compound & symmetry & case & theory & result & measured \\
\hline
spinel Cr$_2$ZnSe$_4$ & - & - & PBE & max. atomic spin moment m$_s$ 2.848 μ_B & ordered moment 3 μB (for Cr, 4.2 K) \\
spinel CdCr2S4 & Fd-3m & +1% biaxial strain in the (001) plane, other dimensions held & r2SCAN & max. atomic spin moment m$_s$ 2.826 μ_B; ΔE vs. the undeformed cell 2.302 meV atom⁻¹; average in-plane stress (σ$_{xx}$ + σ$_{yy}$)/2 (tensile > 0) 1.858 GPa & unstrained CdCr2S4 (normal cubic spinel, Fd-3m): ordered moment 3 μB (single crystal, for Cr, 2 K, SQUID magnetometry) \\
CuCr2O4 & Fd-3m & - & rSCAN & max. atomic spin moment m$_s$ 2.732 μ_B & CuCr2O4 (Fddd): ordered moment 2.61 μB (for Cr, 2 K, neutron powder diffraction) \\
AgMn$_3$Li$_3$O$_6$ & P1 & - & r2SCAN & max. atomic spin moment m$_s$ 4.410 μ_B & - \\
spinel zinc thiochromite & - & uniaxial [001] strain of -1.5% & PBEsol & max. atomic spin moment m$_s$ 2.716 μ_B & - \\
V$_2$SrLiF$_{11}$ & I4/m & - & r2SCAN & max. atomic spin moment m$_s$ 1.010 μ_B & - \\
GeNi2O4 & Fd-3m & - & PBEsol & max. atomic spin moment m$_s$ 1.571 μ_B & ordered moment 2.2 μB (spinel, for Ni, neutron diffraction) \\
ZnNi$_2$Ca$_2$ & C2/c & - & PBE & max. atomic spin moment m$_s$ 0.000 μ_B & - \\
HfZr2VO8 & Amm2 & - & HSE06 & max. atomic spin moment m$_s$ 1.019 μ_B & - \\
FeB$_2$O$_4$ & C2/c & - & PBE+U & max. atomic spin moment m$_s$ 3.760 μ_B & - \\
NiAgPO$_4$ & Pnma & - & r2SCAN & max. atomic spin moment m$_s$ 1.730 μ_B & - \\
Ti$_2$Co$_2$O$_7$ & Fdd2 & - & PBE+U & max. atomic spin moment m$_s$ 3.050 μ_B & - \\